* tetragonal Bi3Mg4K2Cs2Sb [I4mm, no. 107]: r2SCAN meta-GGA calculated smallest direct gap 1.062 eV
* BeGeN2 [I-42d], -0.8% biaxial strain in the (100) plane: HSE06 hybrid DFT calculated smallest direct gap 4.455 eV [experimental value: unstrained BeGeN2 (Pmc21): band gap 4.9 eV (powder, diffuse reflectance)]
* orthorhombic Hg2Be2STe3 [Pmm2, no. 25], -1% biaxial strain in the (001) plane: r2SCAN meta-GGA calculated smallest direct gap 0.491 eV
* cubic Ba4PoTe3 [Pm-3m, no. 221], +2.4% biaxial strain in the (001) plane, other dimensions held: HSE06 hybrid DFT calculated smallest direct gap 2.311 eV
* triclinic Ag2BeGeTe3Se [P1, no. 1], +3% biaxial strain in the (001) plane, other dimensions held: HSE06 hybrid DFT calculated smallest direct gap 1.222 eV, energy relative to the unstrained cell 14.96 meV/atom, mean in-plane stress, positive in tension 2.736 GPa
* tetragonal Sc2CuAgSe4 [I-42m, no. 121]: vdW-DF-cx calculated smallest direct gap 1.384 eV
* In6ZnGeN8 [P-42m], on the lattice of Sc6ZnGeN8: GW (G0W0 from HSE06) calculated smallest direct gap 0.768 eV
* tetragonal ZnMgO2 [P-4m2, no. 115], at 15 GPa: DFT-LDA calculated smallest direct gap 2.222 eV [experimental value: ZnMgO2 (alloy, P63mc): band gap 4.5 eV (film)]
* triclinic Bi4MgO8 [P-1, no. 2], +2% biaxial strain in the (001) plane, other dimensions held: r2SCAN meta-GGA calculated smallest direct gap 1.206 eV
* SrVAsO6 [P312]: HSE06 hybrid DFT calculated smallest direct gap 3.296 eV, shear modulus (Hill average) 50.21 GPa, Young's modulus (Hill average) 131.9 GPa, elastic constant C11 262.3 GPa, elastic constant C12 134.7 GPa, elastic constant C13 56.21 GPa
* Y4InGaN6 [P2/m], on the lattice of Sc4InGaN6: LMBJ calculated smallest direct gap 1.928 eV
* HP1-SiS2 [P21/c, no. 14], +0.8% uniaxial strain along [010]: rMGGAC calculated smallest direct gap 4.297 eV